Calculated properties

DFT-r2SCAN gives tetragonal B₂Re₂Ru in P4/mbm a calculated density of 15.21 g/cm3, a mean nearest-neighbour (NN) spacing of 2.133 Å, a unit-cell edge length a of 5.455 Å, a cell length c of 3.633 Å and a mean distance between the ruthenium site and the 4 closest atoms of 2.182 Å.

Experimentally, Pd (Fm-3m) has a volume of 14.71 Å³/atom (diffraction). DFT-r2SCAN predicts that fcc Pd has an atomic volume of 14.9 Å^3/atom.

DFT-PBE gives monoclinic Se₅Te₃W₄ in Cm (remark: doubtful: it includes the strain energy of another functional's geometry) a formation energy from the elements of -0.28 eV/atom.

DFT-PBEsol gives rhombohedral AlAsGaSb in R3m (+1.6% biaxial strain in the (0001) plane) (remark: without LO-TO splitting) an ω_max(Γ) of 348 cm-1.

DFT-PBE gives orthorhombic Ag₄CuIn₂Ni in Pmm2 a formation energy from the elements of 0.03 eV/atom.

PBE+U predicts that orthorhombic Cr₂NiO₆Pt in Cmmm has a magnetic moment of 0.63 μB per atom.

DFT-PBEsol predicts that monoclinic Cd₃GeIn₂O₈ in Cm (-1% biaxial strain in the (001) plane) has a distance from oxygen to the furthest atom in its first coordination sphere of 2.266 Å and a perpendicular strain ε_⊥ along the (001) normal of 1.593 %.

In experiments on unstrained CdS (P63mc), the band gap is 2.58 eV (at 1.3 K). DFT (LDA) predicts that hexagonal CdS (+2% biaxial strain in the (0001) plane, other dimensions held) has a computed E_g (direct) of 0.846 eV.

DFT-PBEsol predicts that monoclinic HfO₈TiZr₂ in Pm (+1.2% uniaxial strain along [100]) has an atomic volume of 19.7 Å^3/atom.

DFT-r2SCAN predicts that orthorhombic C₂MnW in Amm2 has a DOS near E_F (about ±0.2 eV) of 0.402 states/eV per atom and a Fermi velocity averaged over the Fermi surface of 4.139 10⁵ m/s.

DFT-PBEsol predicts that Ge3Si3N8 in P-6 (+3% biaxial strain in the (0001) plane) has an atomic volume of 11.9 Å^3/atom.

optB88-vdW predicts that trigonal Co₂NiSi₆ in P3̄m1 (at 8 GPa) has an atomic volume of 12.5 Å^3/atom.

DFT-r2SCAN predicts that HfTi3N4 in C2/m has an atomic volume of 10.1 Å^3/atom.

PET-OMat-S (machine-learned potential) predicts that tetragonal Ca₂MnNiO₆ in P4/mmm has a VRH shear modulus G of 59.25 GPa, a Hill-averaged Young's modulus of 152.2 GPa, an elastic tensor component C11 of 240.2 GPa, an elastic tensor component C12 of 67.70 GPa, an elastic tensor component C13 of 65.61 GPa and an elastic tensor component C33 of 188.6 GPa.

r2SCAN+rVV10 predicts that tetragonal Cd₂MnS₃ in I4̄m2 has a maximum atom-resolved spin moment of 4.050 μB.

MACE-MPA-0+D3(BJ) (machine-learned potential) predicts that tetragonal NbO₈Sc₂Ta in I4̄ (-2% biaxial strain in the (001) plane) has an atomic volume of 10.7 Å^3/atom.